Computed values

With DFT-r2SCAN, we obtain for orthorhombic ZnTa3N in Cmcm a formation enthalpy of -0.6 eV per atom.

With r²SCAN+rVV10, we obtain for cubic PbAc3C in Pm-3m a formation enthalpy of -0.4 eV per atom.

With r²SCAN+rVV10, we obtain for orthorhombic Y5Sb4Te in Immm a formation enthalpy of -1.5 eV per atom.

With r²SCAN+rVV10, we obtain for Hf2Se in Pnnm a formation enthalpy of -0.9 eV per atom.

Calculations on tetragonal CdBi2O2Se2 in P-4m2 with r²SCAN+rVV10 yield a formation enthalpy of -1.0 eV per atom.

With DFT-r2SCAN, we obtain for triclinic Ta4SrO10 in P1 a formation enthalpy of -3.0 eV per atom.

Calculations on Ga4Bi3As in P-43m with r²SCAN+rVV10 yield a formation enthalpy of -0.1 eV per atom.

With PBE0, we obtain for corundum-type gallium sesquioxide a formation enthalpy of -1.9 eV per atom. In the lab, Ga2O3 (C2/m) shows a formation enthalpy of -1089 kJ/mol, or -2.258 eV/atom (298 K, Kubaschewski thermochemical tables).

Calculations on orthorhombic NaTl (sodium thallide) in Cmcm with r²SCAN+rVV10 yield a formation enthalpy of -0.1 eV per atom. When NaTl (Fd-3m) is measured, the formation enthalpy is -37.65 kJ/mol (quoted from Kubaschewski).

With DFT-r2SCAN, we obtain for MgHf3N4 in R-3m a formation enthalpy of -1.8 eV per atom.

With DFT-r2SCAN, we obtain for Ti3GaC in Pm-3m a formation enthalpy of -0.7 eV per atom.

With r²SCAN+U, we obtain for monoclinic WZrO4 in P2/c a formation enthalpy of -2.8 eV per atom.

Calculations on orthorhombic PdHf in Cmcm with DFT-r2SCAN yield a formation enthalpy of -0.7 eV per atom. When it is measured, the formation enthalpy is -134.8 kJ/mol (high-temperature mixing calorimetry at 1400 K).

With DFT-HSE06, we obtain for La2GeH2 in I4/mmm a formation enthalpy of -0.8 eV per atom.

With DFT-r2SCAN, we obtain for Co5Ru3 in Cmmm a formation enthalpy of 0.2 eV per atom.

Calculations on trigonal Zr5Te6 in P-3m1 with DFT-r2SCAN yield a formation enthalpy of -1.0 eV per atom.

With DFT-r2SCAN, we obtain for cubic InTm3C in Pm-3m a formation enthalpy of -0.7 eV per atom.

Calculations on monoclinic CuSbS3 in P21/c with HSE06+D3 yield a formation enthalpy of -0.2 eV per atom.

Calculations on monoclinic Y8As3S4 in C2/m with DFT-r2SCAN yield a formation enthalpy of -1.9 eV per atom.

With r²SCAN+rVV10, we obtain for monoclinic GaAuTeSe in Cc a formation enthalpy of -0.3 eV per atom.

Calculations on tetragonal TaZr2C3 in I4/mmm with DFT-r2SCAN yield a formation enthalpy of -0.9 eV per atom.

Calculations on tetragonal InCu2BS4 in I-42m with DFT-r2SCAN yield a formation enthalpy of -0.5 eV per atom.

With DFT-r2SCAN, we obtain for tetragonal CoCaN in P42/mmc a formation enthalpy of -0.7 eV per atom.

Calculations on orthorhombic AuHgSeF in Pmma with DFT-r2SCAN yield a formation enthalpy of -0.6 eV per atom.